Computed values

Crystal  Symmetry  Theory  Remark  Polycrystalline P-wave velocity [km/s]  Transverse elastic wave velocity in the polycrystal [km/s]  ΘD (elastic) [K]  expt.
TaCoW₂ intermetallic  F4̄3m  SevenNet-0 (machine-learned potential)  not the ground state  4.532  1.574  214.6  -
Cu3Au-type ZrIr₃  -  PET-OMat-S (machine-learned potential)  -  5.145  2.959  390.5  -
platinum antimonide (PtSb)  Fm3̄m  DFT-PBEsol  -  3.811  1.623  199.8  -
rubidium hexachlorotellurate  Fm3̄m  MACE-MPA-0 (machine-learned potential)  -  2.120  1.176  121.4  -
rock-salt cadmium oxide  -  PET-OMat-S (machine-learned potential)  -  4.799  2.337  326.8  Debye temperature = 450 K
wurtzite Si₀.₅Ge₀.₅  P6₃mc  GFN1-xTB (tight binding)  -  5.902  3.227  375.8  -
L12 Pt₃Fe  -  DFT-PBE  not the ground state  4.396  2.216  300.5  -
Ni₄TiSiO₈  F4̄3m  rigid-ion Morse (force field)  -  7.578  4.129  635.2  -
rubidium silver indium bromide (Rb₂AgInBr₆)  Fm3̄m  DFT-PBEsol  doubtful  2.961  1.349  142.5  -
B2 YZn  Pm3̄m  MACE-MPA-0 (machine-learned potential)  -  4.191  2.360  275.4  Debye temperature = 306.8 K (single crystal, from elastic constants, single-crystal elastic constants)
cerium indium oxide (Ce₃InO)  Pm3̄m  MACE-MPA-0 (machine-learned potential)  -  3.959  2.172  249.4  -
Fe₇Ru intermetallic  Im3̄m  MACE-MPA-0 (machine-learned potential)  -  6.115  3.202  462.6  -
ordered AlP₀.₇₅As₀.₂₅  Amm2  PBE+D3(BJ)  -  7.305  4.131  496.6  -
SnNF  F4̄3m  vdW-DF-C09  doubtful  5.822  3.160  453.9  -
cubic Laves phase MgZn₂  -  SevenNet-0 (machine-learned potential)  -  3.698  1.442  189.7  -
A15 Nb3Si  Pm-3n  SevenNet-l3i5 (machine-learned potential)  -  6.327  3.333  432.4  Debye temperature = 310 K (A15)